scheelite-type hafnium germanate | PBE0 | cell volume per atom 10.3 Å³/atom; vs measured: volume 10.34 Å³/atom (diffraction)
(NH4)6Sb4(SO4)3F12 (P3, No. 143) | revPBE (remark: it relaxed far from the starting structure) | ΔEf -1.12 eV atom⁻¹
rock-salt dysprosium arsenide | rVV10 | cell volume per atom 25.1 Å³/atom; vs measured: volume 24.14 Å³/atom (diffraction)
magnesium plumbide (Fm-3m, No. 225) | AM05 | shear modulus (isotropic average) 24.8 GPa | Young's modulus (isotropic average) 61.0 GPa | ν (polycrystalline) 0.230 | single-crystal elastic constant C11 65.2 GPa | single-crystal elastic constant C12 23.9 GPa | single-crystal elastic constant C13 23.9 GPa; vs measured: shear modulus 28.4 GPa (Voigt average from measured stiffnesses), Young's modulus 68.2 GPa, Poisson's ratio 0.21, C11 71.7 GPa, C12 22.1 GPa
CoFe2O4 (Imma) | r2SCAN0 | lattice parameter along the a axis 5.915 Å | unit-cell edge length b 5.869 Å | lattice constant c 8.375 Å
Th3P4-type Nd3Te4 | LAK (remark: 4f moments left out) | magnetization M 0.00 Bohr magnetons per atom
demicheleite-(Cl) (BiSCl) (Pnma) | HSE06, corrected for spin-orbit coupling (remark: it relaxed far from the starting structure) | ΔEf -0.57 eV atom⁻¹; vs measured: formation enthalpy -207.5 kJ/mol, or -0.7169 eV/atom (powder, 298 K, decomposition pressure measurements)
iridium sesquisulfide (Pbcn, No. 60) | rev-vdW-DF2 | cell volume per atom 15.9 Å³/atom
tetragonal TlInSe2 (I4/mcm) | PBEsol | lattice parameter along the a axis 7.985 Å | lattice constant c 6.814 Å; vs measured: a = 8.075 Å
gray arsenic (R-3m, No. 166) | vdW-DF2 (remark: it relaxed far from the starting structure) | lattice parameter along the a axis 3.823 Å | lattice constant c 13.621 Å; vs measured: a = 3.76, c = 10.548 Å (trigonal)
cadmium tetraphosphide (P2_1/c, No. 14) | PBEsol | ΔEf -0.08 eV atom⁻¹
α-GeSe (Pnma), on the r2SCAN+rVV10 structure | HSE06 | calculated energy band gap 1.36 eV; vs measured: band gap 1.16 eV (orthorhombic)
baryte (barium sulfate) | HSE06+D3 | calculated minimum direct energy gap 8.37 eV
zinc-blende aluminium phosphide, r²SCAN-relaxed geometry | r2SCAN with independent particles and G0W0's gap, where absorption reaches 1 per μm (remark: by direct transitions alone, 1.86 eV above the indirect gap) | calculated Eg (optical) 4.51 eV; vs measured: band gap 2.41 eV (zincblende, 300 K, indirect)
rhombohedral perovskite caesium germanium iodide | LDA | lattice parameter along the a axis 8.129 Å | lattice constant c 10.050 Å; vs measured: a = 8.358, c = 10.61 Å (293 K, diffraction)
orthorhombic lanthanum gallate (Pnma, No. 62) | LAK, under hydrostatic pressure | bulk modulus K 172 GPa; vs measured: bulk modulus 165 GPa (second-order Birch-Murnaghan fit to published V-P data)
rhenium tetraboride (P6_3/mmc, No. 194) | PBEsol, Reuss's bound, as under hydrostatic pressure | bulk modulus K 314 GPa
X2-yttrium monosilicate (C2/c, No. 15) | HSE06+D3 | calculated energy band gap 6.65 eV; vs measured: optical gap 6.69 eV (8 K)
hcp Tc (P63/mmc) | r2SCAN+D4 | lattice parameter along the a axis 2.731 Å | lattice constant c 4.372 Å; vs measured: a = 2.75, c = 4.4 Å (hcp, 298 K)
ferroelectric lithium tantalate (R3c, No. 161) | r2SCAN+rVV10, corrected for spin-orbit coupling | ΔEf -2.98 eV atom⁻¹; vs measured: formation enthalpy -1419.2 kJ/mol, or -2.9418 eV/atom (hexagonal, 298 K)
chalcopyrite-type zinc silicon phosphide | revPBE | lattice parameter along the a axis 5.455 Å | lattice constant c 10.591 Å; vs measured: a = 5.4, c = 10.44 Å
211 MAX phase Nb2AlC | r2SCANh (remark: the same as without the splitting, since it is a metal in r²SCANh) | highest Γ-point phonon frequency including LO-TO splitting 644 1/cm
Bi3(TeO6)(BO3) (P63) | vdW-DF2 | lattice parameter along the a axis 9.106 Å | lattice constant c 5.917 Å; vs measured: a = 8.751, c = 5.898 Å (293 K, diffraction)
pyrophanite (manganese(II) titanate) | r2SCAN+D4 | cell volume per atom 10.7 Å³/atom; vs measured: volume 10.89 Å³/atom (diffraction)